DFT results

- Nb7B6C3 in Cmmm, orthorhombic: PBEsol, at 300 K with vibrations atomic volume at 300 K with phonon contributions (PBEsol) 10.46 Å3/atom [experiment: volume = 10.53 Å³/atom (diffraction)]
- costibite (cobalt antimony sulfide): r2SCAN meta-GGA E_form -0.4 eV per atom
- Hg3SiSe2F6 in P-3m1, trigonal: GW (G0W0 from r²SCAN) calculated E_g 5.1 eV
- Mg2Cd in Pnma, orthorhombic: r2SCAN meta-GGA E_form -0.1 eV per atom
- LaIrSi2P in I4mm, tetragonal: linear response in r²SCAN electron-phonon coupling constant λ 0.53
- CaY2Te4 in Fd-3m: r²SCAN+rVV10 net magnetization 0.0 μB/atom
- ZrNiB2 in Pnma, orthorhombic: r2SCAN meta-GGA calculated density 6.83 g/cc, ΔE vs. competing phases 74 meV per atom, crystal binding energy relative to isolated atoms 6.44 eV per atom, Fermi-level density of states 0.46 per eV per atom
- BaMg2Au4 in I4/mmm: DFT (PBEsol) direction-averaged CLTE (PBEsol, full QHA, T = 300 K) 25.7 ×10⁻⁶ K⁻¹, PBEsol thermal expansion mode cancellation ratio −α_neg/α_pos at 300 K 0.0 %, mismatch in average coefficient of linear thermal expansion (CLTE) at 300 K against a reference of 21 × 10⁻⁶/K (PBEsol) 0.2 ×10⁻⁶ K⁻¹